DFT results

Within DFT (r2SCAN), LaAu₄Sn₁₂ in #204 is found to have an energy of formation of -0.21 eV per atom.
Within optB86b-vdW, KIrSi in P4/nmm is found to have an energy of formation of -0.42 eV per atom.
Within DFT (r2SCAN), ScNi in Pm-3m is found to have an energy of formation of -0.47 eV per atom. When it is measured, the formation enthalpy is -89.3 kJ/mol (give or take 0.024, by direct synthesis calorimetry).
defect chalcopyrite mercury thiogallate was studied in DFT (r2SCAN), where its energy of formation equals -0.67 eV per atom.